Computed values

According to DFT (r2SCAN), InPd (P2<sub>1</sub>3, #198) has a modulus of elasticity in shear of 36 GPa and an E-modulus of 99 GPa.

According to r2SCANh, BeThN2 (Pna21) has a ΔH<sub>f</sub> of -1.61 eV atom⁻¹.

At the HSE06 with spin-orbit coupling level, Zr<sub>2</sub>PdS<sub>4</sub> (C2/m, #12) shows a HSE06 direct–fundamental gap difference including SOC of 0.00 eV and an E<sub>g</sub>(HSE06) − E<sub>g</sub>(HSE06+SOC) of 0.01 eV.

According to DFT (r2SCAN), Hf<sub>7</sub>AuO<sub>16</sub> (P1, #1) (NM calculation) has a ΔH<sub>f</sub> of -3.25 eV atom⁻¹.

At the r2SCAN+rVV10 level, HfBaTe<sub>2</sub> (P6<sub>3</sub>/mmc, #194) shows an average volume per atom of 30.6 Å3/atom.

According to hybrid DFT (HSE06), ZnB4N4 (#164) has a computed bandgap energy of 0.00 eV.

According to DFT (r2SCAN), Al<sub>2</sub>La<sub>2</sub>SrBa<sub>2</sub>O<sub>9</sub> (I4/mmm, #139) has a ρ of 6.09 g/cc and an atomization energy per atom of 6.21 eV atom⁻¹.

At the DFT (PBEsol) level, SrZr2N3 (P-3m1) shows a net magnetic moment μ of 0.00 μB/atom.

According to hybrid DFT (HSE06), Zn<sub>16</sub>HgSr<sub>7</sub>O<sub>24</sub> (P2/m, #10) has a ΔH<sub>f</sub> of -1.78 eV atom⁻¹.

According to r2SCAN+D4, Sb<sub>4</sub>SiTe<sub>7</sub> (P-3m1, #164) has a net magnetic moment μ of 0.00 μB/atom.

According to r2SCAN+rVV10, FeSb<sub>8</sub>B<sub>7</sub>F<sub>64</sub>(021) surface (Cm, #8) has an E<sub>surf</sub> of 0.15 J/m^2.

At the DFT (r2SCAN) level, Y2ScSi2 (Pnma) shows a modulus of elasticity in shear of 43 GPa and an E-modulus of 109 GPa.

At the DFT (PBEsol) level, RbZn4SbTe3O16 (P2/m) shows an average volume per atom of 13.5 Å3/atom.

According to hybrid DFT (HSE06), ordered BaTe<sub>0.5</sub>Se<sub>0.5</sub> (R-3m, #166) has a computed minimum direct band gap of 2.75 eV and a computed energy gap including spin-orbit interaction of 2.13 eV.

According to an estimate of Ce³⁺'s light (PBEsol ΔSCF and a learned potential's force constants, scaled to measurement), LaGdO3 (P3m1) has an estimated E<sub>em</sub> (Ce³⁺, 5d→4f) of 2.81 eV.

According to a learned potential, in random cells that it relaxed and DFT didn't, Zr<sub>2</sub>CeN<sub>4</sub> (Pnma, #62) (pair: Ce Zr) has an ordering energy ΔE<sub>ord</sub> from a machine-learned interatomic potential, in cells optimised with that potential and not with DFT of 97 meV atom⁻¹.

According to harmonic phonons (r2SCAN+U, with PBEsol+U's Born charges), WYO<sub>4</sub> (Cmmm, #65) has a r2SCAN+U most negative phonon frequency (0 if no imaginary modes) of -46 cm⁻¹ and a phonon ω<sub>max</sub> (r2SCAN+U) of 857 cm⁻¹.

According to DFT (r2SCAN), Ta<sub>68</sub>CsS<sub>8</sub> (P4/mmm, #123) has a ρ of 14.08 g/cc, an energy relative to competing phases of 23 meV atom⁻¹, an atomization energy per atom of 7.57 eV atom⁻¹ and a DOS at the Fermi level of 0.97 per eV per atom.

According to r2SCAN+rVV10, Sr3AlN3 (Cmce) has a ρ of 4.77 g/cc, an energy relative to competing phases of 58 meV atom⁻¹ and an atomization energy per atom of 4.44 eV atom⁻¹.

According to r2SCAN+rVV10, TbPO<sub>4</sub> (P2<sub>1</sub>/c, #14) has a ρ of 6.23 g/cc and an energy relative to competing phases of 21 meV atom⁻¹.

According to r2SCAN+rVV10, Al<sub>5</sub>K<sub>3</sub>Te<sub>8</sub> (C2, #5) has a computed minimum direct band gap of 1.92 eV.

According to r2SCAN+rVV10, ordered BeTe<sub>0.5</sub>Se<sub>0.5</sub> (Pca2<sub>1</sub>, #29) has a compression modulus of 70 GPa.

At the band alignment (HSE06, as a correction to r2SCAN) level, TaLaSr<sub>2</sub>O<sub>6</sub>(010) surface (Pc, #7) shows a HSE06 conduction band offset relative to GaN of 2.49 eV, a HSE06 VBO for holes coming from GaN of 0.07 eV and a HSE06 limiting barrier height from GaN at the most stable surface of 0.07 eV.

At the r2SCAN+rVV10 level, Cd<sub>12</sub>Hg<sub>5</sub>GeSe<sub>6</sub>S<sub>12</sub> (Cm, #8) shows a ΔH<sub>f</sub> of -0.56 eV atom⁻¹.

At the DFT (r2SCAN) level, PrLiSiO<sub>4</sub>(001) surface (I-4, #82) shows an E<sub>surf</sub> of 0.99 J/m^2.

As measured, GeAs (tetragonal high-pressure phase (distorted NaCl), quenched, I4mm) has a density of 6.1 g/cm³ (X-ray density). According to DFT (r2SCAN), GeAs (P-3m1) has a ρ of 5.47 g/cc, an energy relative to competing phases of 128 meV atom⁻¹, an atomization energy per atom of 3.31 eV atom⁻¹ and a DOS at the Fermi level of 0.06 per eV per atom.

At the DFT (r2SCAN) level, Na<sub>8</sub>GdGa<sub>6</sub>Ge<sub>5</sub>O<sub>24</sub>(CH<sub>4</sub>)(BH<sub>4</sub>) (P2, #3) shows a compression modulus of 33 GPa.

According to learned potential, on a structure that it relaxed and DFT didn't, CoSb<sub>3</sub>(010) surface (Pnnm, #58) (slab: large) has a machine-learning force field (MLFF) adsorption energy ΔE<sub>ads</sub> of H at a geometry relaxed only with the MLFF of -0.01 eV, a machine-learning force field (MLFF) adsorption energy ΔE<sub>ads</sub> of S at a geometry relaxed only with the MLFF of -0.64 eV and an E<sub>ads</sub>(H) − E<sub>ads</sub>(S) from an MLIP (MLIP-relaxed structure, no DFT relaxation) of 0.63 eV.

At the r2SCAN+rVV10 level, Al3SbAs2 (P63mc) shows a ρ of 3.94 g/cc and an atomization energy per atom of 3.80 eV atom⁻¹.

At the DFT (r2SCAN) level, ordered OsSn<sub>0.5</sub>Si<sub>1.5</sub>(101) surface (C222<sub>1</sub>, #20) shows a work function of 4.72 eV.

When Ta2Ca2O7 (Fd-3m) is measured, the volume is 12.67 Å³/atom (diffraction). According to PBE0, pyrochlore Ta<sub>2</sub>Ca<sub>2</sub>O<sub>7</sub> has an average volume per atom of 12.9 Å3/atom.

According to the study of a defect (r2SCAN, against HSE06's band edges, with one trapped carrier's self-interaction removed), interstitial Cl in orthorhombic SrSnO3 (Pnma) has a defect formation energy at mid-gap under the most favorable growth conditions of 5.45 eV and a Cl_i formation energy (E<sub>F</sub> at midgap, elemental Cl reference) of 4.02 eV.